Calculated properties

Calculations on Mg2ZnO3 (I4/mmm) with PET-OMAD-S (machine-learned potential) yield a direction-averaged lattice contribution to the thermal conductivity at 300 K of 14.11 W/(m·K), a basal-plane (⊥ c) lattice thermal conductivity at T = 300 K of 15.90 W/(m·K), a c-axis component of the lattice thermal conductivity tensor at 300 K of 10.52 W/(m·K) and an isotropic average of the lattice thermal conductivity tensor at 300 K in the absence of isotopic disorder of 14.54 W/(m·K).

Calculations on wurtzite zinc selenide with PET-MAD-S 1.6 (machine-learned potential) yield a direction-averaged lattice contribution to the thermal conductivity at 300 K of 19.33 W/(m·K), a basal-plane (⊥ c) lattice thermal conductivity at T = 300 K of 18.97 W/(m·K), a c-axis component of the lattice thermal conductivity tensor at 300 K of 20.05 W/(m·K) and an isotropic average of the lattice thermal conductivity tensor at 300 K in the absence of isotopic disorder of 20.51 W/(m·K). In the lab, ZnSe (F-43m) shows a thermal conductivity of 0.19 W/(cm K) (300 K, lattice part). In the lab, ZnSe (sphalerite, F-43m) shows a thermal conductivity of 19 W/(m K).

Calculations on chalcopyrite-type zinc tin phosphide (+1.5% uniaxial strain along [110]) with PET-OMat-S (machine-learned potential) yield a direction-averaged lattice contribution to the thermal conductivity at 300 K of 30.57 W/(m·K), a basal-plane (⊥ c) lattice thermal conductivity at T = 300 K of 30.19 W/(m·K), a c-axis component of the lattice thermal conductivity tensor at 300 K of 31.32 W/(m·K) and an isotropic average of the lattice thermal conductivity tensor at 300 K in the absence of isotopic disorder of 34.45 W/(m·K). When unstrained ZnSnP2 (I-42d) is measured, the thermal conductivity is 4.2 W/(m K) (polycrystal, 300 K, flash thermal diffusivity).

With DFT (r2SCAN), we obtain for zinc blende cadmium selenide (F-43m, No. 216) a direction-averaged lattice contribution to the thermal conductivity at 300 K of 8.964 W/(m·K) and an isotropic average of the lattice thermal conductivity tensor at 300 K in the absence of isotopic disorder of 9.290 W/(m·K). As measured, CdSe (P63mc) has a thermal conductivity of 9 W/(m K) (295 K).

With PET-OMAD-S+D3(BJ) (machine-learned potential), we obtain for rhombohedral Li₂KSb (R-3m, No. 166) (remark: doubtful) a direction-averaged lattice contribution to the thermal conductivity at 300 K of 2.969 W/(m·K), a basal-plane (⊥ c) lattice thermal conductivity at T = 300 K of 3.924 W/(m·K), a c-axis component of the lattice thermal conductivity tensor at 300 K of 1.061 W/(m·K) and an isotropic average of the lattice thermal conductivity tensor at 300 K in the absence of isotopic disorder of 3.030 W/(m·K).

With PET-OMat-S+D3(BJ) (machine-learned potential), we obtain for tetragonal MgAs₂ (I4₁22, No. 98) (+5.4% shear strain between [110] and [001]) a direction-averaged lattice contribution to the thermal conductivity at 300 K of 3.102 W/(m·K), a basal-plane (⊥ c) lattice thermal conductivity at T = 300 K of 2.574 W/(m·K), a c-axis component of the lattice thermal conductivity tensor at 300 K of 4.157 W/(m·K) and an isotropic average of the lattice thermal conductivity tensor at 300 K in the absence of isotopic disorder of 3.119 W/(m·K).

With PET-MAD-S 1.6 (machine-learned potential), we obtain for half-Heusler PtScSb (-3% biaxial strain in the (110) plane) a direction-averaged lattice contribution to the thermal conductivity at 300 K of 14.40 W/(m·K) and an isotropic average of the lattice thermal conductivity tensor at 300 K in the absence of isotopic disorder of 14.49 W/(m·K).

Calculations on trigonal BeSe (beryllium selenide) (P-3m1, No. 164) with PET-MAD-S 1.6+D3(BJ) (machine-learned potential) yield a direction-averaged lattice contribution to the thermal conductivity at 300 K of 37.12 W/(m·K), a basal-plane (⊥ c) lattice thermal conductivity at T = 300 K of 54.32 W/(m·K), a c-axis component of the lattice thermal conductivity tensor at 300 K of 2.724 W/(m·K) and an isotropic average of the lattice thermal conductivity tensor at 300 K in the absence of isotopic disorder of 43.59 W/(m·K).

Calculations on CdTe (cadmium telluride) with DFT (PBEsol) yield a direction-averaged lattice contribution to the thermal conductivity at 300 K of 6.631 W/(m·K) and an isotropic average of the lattice thermal conductivity tensor at 300 K in the absence of isotopic disorder of 6.792 W/(m·K). As measured, it has a thermal conductivity of 6 W/(m K) (298 K, approximate value).

With PET-OMAD-S (machine-learned potential), we obtain for Al3PAsSb (Cm) (at 1.5 GPa) a direction-averaged lattice contribution to the thermal conductivity at 300 K of 26.15 W/(m·K) and an isotropic average of the lattice thermal conductivity tensor at 300 K in the absence of isotopic disorder of 26.49 W/(m·K).

With PET-MAD-S 1.6+D3(BJ) (machine-learned potential), we obtain for orthorhombic ZnHgSTe (I2₁2₁2₁, No. 24) (+0.75% uniaxial strain along [001]) a direction-averaged lattice contribution to the thermal conductivity at 300 K of 1.346 W/(m·K) and an isotropic average of the lattice thermal conductivity tensor at 300 K in the absence of isotopic disorder of 1.357 W/(m·K).

Calculations on cubic Cd₄SO₃ (P-43m, No. 215) with PET-OMat-S (machine-learned potential) yield a direction-averaged lattice contribution to the thermal conductivity at 300 K of 6.659 W/(m·K) and an isotropic average of the lattice thermal conductivity tensor at 300 K in the absence of isotopic disorder of 6.801 W/(m·K).